First-principles data

Crystal & Symmetry & System & Method & Remark & Result & observed \\
\hline
K3VO4 & P213 & - & r²SCAN & - & ε∞ (r2SCAN) 2.68 & - \\
ordered In1.5Al0.5O3 & R-3 & - & G0W0 with the Bethe-Salpeter equation (from r2SCAN) & estimated for the indirect exciton, with the direct one at 3.74 eV & computed optical bandgap at the G0W0/BSE level 3.58 eV & - \\
Te4Y2Zn & Pnma & - & HSE06 & - & computed minimum direct band gap 1.67 eV; computed band gap in the presence of spin-orbit coupling 1.35 eV & - \\
Au2S3Si & P-1 & - & r2SCAN+rVV10 & - & shear modulus G 12 GPa; Young modulus 31 GPa & - \\
ScMn6Sn7 & R3m & (0001) surface & r²SCAN & - & surface energy per unit area 0.37 J/m² & - \\
(001) As5C6Hf10 surface & P2/m & - & r²SCAN & - & surface energy per unit area 1.28 J/m² & - \\
CsS4Ta3Te2 & Amm2 & - & r²SCAN & - & ΔHf -1.12 eV/atom & - \\
La3N6Ti2 & I4/mmm & - & r²SCAN & - & B0 163 GPa & - \\
K4MnNb2Te8 & P-1 & - & r2SCAN+rVV10 & - & shear modulus G 5 GPa; Young modulus 14 GPa & - \\
Ni2Ge & P-62m & - & GGA-PBEsol & - & net spin moment 0.00 μB/atom & - \\
BaSr2Fe2N4 & Immm & - & HSE06 & - & computed bandgap 1.51 eV & - \\
CeTe2I2 & C2/m & - & r2SCAN+rVV10 & - & shear modulus G 7 GPa; Young modulus 16 GPa & - \\
(110) B2 ruthenium monosilicide surface & - & slab: large & r²SCAN & - & r²SCAN adsorption energy of H -0.20 eV & - \\
titanium sesquisulfide (Ti2S3) & P63/mmc & - & r2SCAN+rVV10 & the magnetic order is undecided & net spin moment 0.00 μB/atom & - \\
Cu4InLi & F-43m & - & r²SCAN & - & ΔHf -0.10 eV/atom & - \\
cadmium indium sulfide (CdIn2S4) & Fd-3m & - & r2SCAN+rVV10 & - & B0 77 GPa & bulk modulus = 78 GPa (powder, high-pressure X-ray diffraction) \\
BeCdTe2 & Pca21 & antimony-on-tellurium substitution (Sb_Te) & r2SCAN+rVV10, against HSE06's band edges & - & ionisation energy of the defect's deepest level with respect to the closer band edge 0.60 eV; acceptor charge transition level referenced to the VBM 0.60 eV; classical capture barrier 4.30 eV; E_peak of the acceptor emission 1.90 eV & - \\
(11-21) Cs3Ge4K3O surface & P63mc & - & r²SCAN & may be polar & surface energy per unit area 0.29 J/m² & - \\
AgIn3Mn3PdRh4 & P4/nmm & - & r²SCAN & - & atomic volume 15.9 Å^3/atom & - \\
La6N14SrThZr6 & R-3 & - & r²SCAN & - & calculated density 7.47 g/cm³; E_hull (compound itself excluded from the hull) 63 meV per atom; E_coh 6.40 eV/atom; Fermi-level density of states 0.27 per eV per atom & - \\
Cu2In5NiSn & P4/mbm & - & r²SCAN & - & computed bandgap 0.00 eV & - \\
(110) O17Ra9Sn4 surface & I-4 & differently terminated & r²SCAN & - & surface energy per unit area 0.68 J/m² & - \\
Sr6Ge2OS & P21/c & - & the study of doping limits (r2SCAN, against HSE06's band edges) & - & p-type Fermi-level pinning energy above the valence-band maximum 0.38 eV; depth of the n-type pinning level below the bottom of the conduction band -0.55 eV & - \\
CuZn36Se36 & P3m1 & - & r²SCAN & the magnetic order is undecided & maximum on-site magnetic moment 0.09 μ_B; saturation magnetisation μ_0M_s 0.00 T; absolute DOS spin polarization at EF 48 % & - \\
calcium nitride (Ca3N2) & C2/m & - & r²SCAN & - & atomic volume 17.4 Å^3/atom & - \\
In2Ni3Sb & P-6m2 & - & r²SCAN & - & shear modulus G 55 GPa; Young modulus 144 GPa & - \\
Bi2Ge2O7 & I-42d & gallium-on-germanium substitution (Ga_Ge) & r2SCAN, against HSE06's band edges & - & depth of the donor charge transition level from the CBM 2.44 eV; dopant acceptor level above the VBM 0.87 eV; ionisation energy of the defect's deepest level with respect to the closer band edge 0.87 eV & - \\
Au2InLa2 & P4/mbm & - & r2SCAN+rVV10 & - & net spin moment 0.00 μB/atom & - \\
(010) Al2LiN6TaW2 surface & Cmc21 & - & r²SCAN & - & ionisation energy 3.77 eV & - \\
AuGeSc & F-43m & - & r²SCAN & - & atomic volume 20.2 Å^3/atom & AuGeSc (P63mc): volume = 18.34 Å³/atom (diffraction) \\
B2F12Hg3 & R-3 & - & HSE06+D3 & - & net spin moment 0.00 μB/atom & - \\
(101) Li2MgSe4Sn surface & P21 & - & r2SCAN+rVV10 & - & ionisation energy 5.93 eV & - \\